DFT results

Crystal & Space group & Case & Method & Result & experiment \\
\hline
hcp Rh & P63/mmc & - & PET-MAD-S 1.6 (machine-learned potential) & volume per atom 13.8 Å^3/atom & Rh (Fm-3m): volume 13.75 Å³/atom (diffraction) \\
CdZrNi₂In & #65 & - & PBEsol & unit-cell parameter a 9.520 Å; unit cell dimension b 9.849 Å; lattice constant c 3.543 Å; calculated density 8.716 g/cm^3; average nearest-neighbor distance 2.572 Å; shortest center-to-vertex distance in the Cd coordination polyhedron 2.699 Å & - \\
LiMgPt₄ & #174 & +3.6% biaxial strain in (0001), no Poisson relaxation & MACE-MPA-0 (machine-learned potential) & strain energy Es 40.43 meV per atom; mean biaxial stress (tension positive) 10.45 GPa & - \\
TiTaNb₂Co₄ & #38 & fixed TiTaNb₂Ru₄ cell & PBEsol & average nearest-neighbor distance 2.602 Å; average distance from the Co site to its first coordination shell 2.862 Å & - \\